[r2SCAN0] Ga₅P₂As₃ (Imm2): calculated smallest direct gap = 2.698 eV; vs measured: GaAs0.6P0.4 (alloy, F-43m): band gap = 1.91 eV (300 K)
[evGW0@r2SCAN] In2S3 (Pbcn): calculated smallest direct gap = 1.472 eV; vs measured: In2S3 (β, tetragonal, spinel type, I41/amd): smallest direct gap = 2.03 eV
[HSE06 hybrid DFT] Mg₃CdSe₄ (R3̄m): calculated smallest direct gap = 2.346 eV
[MN12-SX] K3TaS2Se2 (Fmm2): calculated smallest direct gap = 3.003 eV
[r2SCAN0] InGa₂Al₂P₅ (Cm): calculated smallest direct gap = 3.019 eV
[B1WC] ZnHgSeTe (P3m1), biaxial ε∥ = -3%, (001) plane: calculated smallest direct gap = 0.424 eV
[evGW0@PBEsol] In2O3 (Pbcn), -0.75% uniaxial strain along [010]: calculated smallest direct gap = 1.963 eV; vs measured: unstrained In2O3 (cubic, Ia-3): band gap = 2.8 eV
[mBJ] Zn₄CdS₅ (I4̄m2): calculated smallest direct gap = 3.316 eV; vs measured: Zn4CdS5 (alloy, F-43m): band gap = 3.25 eV (film, 190 nm, optical absorption)
[HISS] Na₂SnGeCl₆ (R3): calculated smallest direct gap = 5.200 eV, hole mass (harmonic mean over directions) = 1.933 m_e, shear modulus (Hill average) = 3.68 GPa, Young's modulus (Hill average) = 9.24 GPa, elastic constant C11 = 13.20 GPa, elastic constant C12 = 6.41 GPa
[vdW-DF3-opt2] CdHgS2 (I-42d) (remark: doubtful: the gap is so narrow that the bands may be crossed or inverted): calculated smallest direct gap = 0.067 eV
[TASK] Rb₂CsKAg₄S₄ (C2/m): calculated smallest direct gap = 1.662 eV
[SCAN0] hydrogen bromide phase III: calculated smallest direct gap = 7.024 eV
[HSE06+D3(BJ)] elemental fluorine (F) (I4/m), at 1 gigapascals: calculated smallest direct gap = 6.787 eV
[HSE06+D3] lithium hexachlorohafnate (Li₂HfCl₆) (R3̄), -2% axial strain in the [112̄0] direction: calculated smallest direct gap = 5.710 eV, energy relative to the unstrained cell = 1.373 meV/atom, uniaxial stress, positive in tension = -0.893 GPa
[r2SCAN-L] AlScN₂ (C2/m), biaxial ε∥ = -1.5%, (100) plane: calculated smallest direct gap = 1.389 eV
[optB88-vdW] 2H-WS2 (P63/mmc), +1% uniaxial strain along [11-20]: calculated smallest direct gap = 1.680 eV; vs measured: WS2 (P63/mmc): smallest direct gap = 1.97 eV (roughly, as the A exciton's energy, at an unstated temperature, by spectroscopic ellipsometry, on exfoliated multilayer flakes)